Computed values

## ZrRuI$_6$ (P31m), Sc-for-Zr substitution, 1 in 6
SCAN+rVV10 results
net spin moment of the cell: 1.002 μB
largest spin moment on one atom: 0.252 μB

## Mn$_3$Fe$_4$Co (C2/m), neutral vacancy on the Mn sublattice (next to 2 Co, 4 Fe and 2 Mn), 32-atom cell
r²SCAN results
remark: doubtful: the cell may not be fully relaxed
density of states within about 0.4 eV of the Fermi level: 0.719 states/eV per atom
spin polarisation near the Fermi level: -44.89 %
net spin moment of the cell: 89 μB
largest spin moment on one atom: 3.638 μB

## MgZn7S7Se (P3m1), neutral S vacancy (site 7 of 7), 48-atom cell
HSE results
computed widest gap near the Fermi level: 2.594 eV
computed gap between filled and empty levels: 2.594 eV

## V$_5$MnSi$_2$ (P$\bar{4}$m2), Ni-for-Si substitution, 1 in 8
r²SCAN results
lattice constant a: 4.608 Å
lattice constant c: 4.629 Å
mean distance from the doped site to its 12 nearest neighbours: 2.584 Å
change in volume per atom: -0.106 %

## ordered Mg$_{0.8}$Zn$_{0.2}$Rh (P4/mmm), (110)-oriented surface, 6.5 Å film
r2SCAN+SOC results
remark: doubtful: it includes the strain energy of another functional's geometry
surface energy: 1.76 J/m2

## HfIrGe (Pnma), (100)-oriented surface, 6.5 Å film
GGA-PBEsol results
work function: 3.29 eV

## ordered Ba$_{2.5}$Ca$_{0.5}$Mg$_2$ (P4/mmm)
LDA results
density of states within about 0.2 eV of the Fermi level: 0.921 states/eV per atom

## SrTe$_2$ (I4/mcm)
GGA-PBEsol results
computed gap between filled and empty levels: 0.100 eV

## Sc3HfC2S2 (P3m1)
GGA-PBEsol results
volume: 14.8 Å³/atom

## Na2Al2SSe3 (C2)
r2SCANh results
computed widest gap near the Fermi level: 4.117 eV
computed gap between filled and empty levels: 4.117 eV

## Hf$_2$ZrS$_4$Se$_2$ (C2), nanosheet, 1 layer
LDA results
computed smallest direct gap: 1.436 eV

## Ta$_2$W$_3$ (R$\bar{3}$m)
vdW-DF-cx results
density of states within about 0.2 eV of the Fermi level: 0.406 states/eV per atom

## Zr3Fe2Au, (101) film, about 9 Å thick (on the ordered crystal's own axes)
GGA-PBEsol results
density of states within about 0.2 eV of the Fermi level: 1.073 states/eV per atom

## AlB2-type yttrium diboride (P6/mmm), Nb-for-Y substitution, 1 in 18
HSE results
density of states within about 0.4 eV of the Fermi level: 0.235 states/eV per atom

## Bi$_2$Te$_2$Se (P2$_1$/m), (001)-oriented surface, 11.9 Å film
SG4 results
ionization energy: 4.08 eV

## KBiS$_2$ (potassium bismuth sulfide) (P$\bar{3}$m1)
HSE results
computed widest gap near the Fermi level: 1.940 eV
computed gap between filled and empty levels: 1.940 eV
experiment: KBiS2 (R-3m): band gap 1.55 eV (powder, diffuse reflectance)

## Cs$_2$PaF$_7$ (C2/c), (001)-oriented surface, 7.0 Å film
HISS results
computed smallest direct gap: 7.647 eV

## Ta$_3$Nb$_3$Co$_7$ (R3m), Sn-for-Ta substitution (16-fold site), 1 in 12
rev-vdW-DF2 results
density of states within about 0.4 eV of the Fermi level: 1.167 states/eV per atom

## Fe2Ir2O7 (Fd-3m)
GGA-PBEsol results
remark: not the ground state
density of states within about 0.4 eV of the Fermi level: 0.844 states/eV per atom
spin polarisation near the Fermi level: -20.63 %
shear modulus (Hill average): 78.48 GPa
Young's modulus (Hill average): 206.9 GPa
elastic constant C11: 344.1 GPa
elastic constant C12: 112.8 GPa

## Pd$_5$CuGa$_6$ (Cmmm), (010)-oriented surface, 19.5 Å film
r²SCAN results
work function: 4.75 eV

## Pd$_2$Ag$_5$ (P$\bar{1}$)
r²SCAN results
lattice constant a: 4.922 Å
lattice constant b: 6.811 Å
lattice constant c: 7.415 Å

## CaMgGe (P4/nmm), neutral interstitial Ge, 48-atom cell, from the pure elements
PET-OMAD-S+D3(BJ) (machine-learned potential) results
formation energy: 1.48 eV

## Ti$_4$InC$_2$P (P$\bar{6}$m2), (11$\bar{2}$0)-oriented surface, 7.8 Å film
r²SCAN results
mean distance to the nearest neighbour: 2.217 Å
distance between the film's outermost nuclei: 7.058 Å
shortest distance between two atoms: 1.979 Å

## MgBi$_2$Te$_4$, Sn-for-Bi substitution in a sheet, 1 in 8
GGA-PBEsol results
remark: doubtful
work function: 5.02 eV